PBEsol predicts that MgCdZn4O6 [P2/m] (-1.6% biaxial strain in the (001) plane) has a theoretical smallest direct gap of 1.028 eV.

PBEsol predicts that Co2Ni3Si10 [Immm] (-2% biaxial strain in the (001) plane) has a density of states within about 0.4 eV of the Fermi level of 0.168 states/eV per atom, an energy relative to the unstrained cell of 11.78 meV/atom and a mean in-plane stress, positive in tension of -7.565 GPa.

PBE predicts that PbZn6S7 [R3m] has a mean electron effective mass of 1.10 m_e.

Measurements on unstrained InTe (Fm-3m) find a volume of 29.22 Å³/atom (diffraction). PET-OMat-S (machine-learned potential) predicts that NaCl-type InTe (-1.2% biaxial strain in the (001) plane) has a volume of 30.8 Å³/atom.

GW (G0W0 from LDA) predicts that Sr2H2ClBr [P4mm] has a theoretical smallest direct gap of 5.977 eV.

PBE gives Ir3MgN [Pm-3m] a density of states within about 0.2 eV of the Fermi level of 0.793 states/eV per atom.

MACE-MPA-0 (machine-learned potential) gives SnCu5O6 [P3m1] a volume of 13.1 Å³/atom.

PBE predicts that ZrSnTe4 [P3m1] has a density of states within about 0.2 eV of the Fermi level of 0.407 states/eV per atom.

r2SCAN gives SrCa3Si8 [C222] a longest distance from Sr to its first shell of neighbours of 3.274 Å.

PBE predicts that InB3N4 [P-43m] has an elastic constant C44 of 145.5 GPa, a Poisson's ratio (Hill average) of 0.271, a Vickers hardness (empirical estimate) of 21.23 GPa, a longitudinal speed of sound in a polycrystal of 9.293 km/s, a transverse speed of sound in a polycrystal of 5.209 km/s and an elastic Debye temperature of 857.9 K.

MACE-MPA-0 (machine-learned potential) gives Ba2PbGeO6 [P4/mmm] a formation energy of -2.01 eV/atom.

r2SCAN predicts that Nb2GeSn [P-6m2] has a volume of 26.0 Å³/atom.

GFN1-xTB (tight binding) gives InAlP2 [P-4m2] (+2% uniaxial strain along [001], other dimensions held) an energy relative to the unstrained cell of 2.652 meV/atom and a uniaxial stress, positive in tension of 1.771 GPa.

SCAN predicts that CuAlCr4S8 [F-43m] (at 12 GPa) has a net magnetic moment of 0.86 μB/atom.

As measured, Ga0.75Al0.25As (alloy, F-43m) has a band gap of 1.81 eV (film, 300 K, direct, reflectivity). HSEsol gives Ga3AlAs4 [P3m1] (-0.75% uniaxial strain along [0001]) a theoretical smallest direct gap of 1.370 eV.

PBE+D3 gives InGaSe2 [R3m] (remark: doubtful: the gap is so narrow that the bands may be inverted) a hole mass (harmonic mean over directions) of 0.112 m_e.

HSE06@PBE predicts that WSTe [R3m] has a theoretical band gap of 0.92 eV.

revPBE predicts that MgSiNSb [P3m1] (+2% uniaxial strain along [0001], other dimensions held) has a lowest optical phonon at the zone centre (negative if imaginary) of 123.0 cm⁻¹.

LDA predicts that high quartz (SiO2) (+0.75% uniaxial strain along [1-100]) (remark: doubtful) has a hole mass (harmonic mean over directions) of 2.411 m_e.

PBE gives Ni8CN [P4/mmm] a density of states within about 0.2 eV of the Fermi level of 1.464 states/eV per atom, a spin polarisation near the Fermi level of -29.56 % and a largest spin moment on one atom of 0.618 μB.

r2SCAN gives Ga2AlSb3 [C2/m] (+2% biaxial strain in the (001) plane) a longest distance from Sb to its first shell of neighbours of 3.202 Å and a strain normal to the (001) plane of -1.239 %.

PBE gives Mg2GeSnO6 [R3] (remark: doubtful: it includes the strain energy of another functional's geometry) a formation energy of -1.94 eV/atom.

r2SCAN gives α-CsSnI3 [Pm-3m] (-0.8% uniaxial strain along [001]) a density of 4.343 g/cm³, a mean distance to the nearest neighbour of 3.368 Å, a shortest distance from I to its first shell of neighbours of 3.096 Å, a longest distance from I to its first shell of neighbours of 3.124 Å and a mean transverse strain of 0.091 %.

PET-OMat-S (machine-learned potential) gives CuSrH3 [Pm-3m] a longitudinal speed of sound in a polycrystal of 5.002 km/s, a transverse speed of sound in a polycrystal of 2.915 km/s and an elastic Debye temperature of 437.5 K.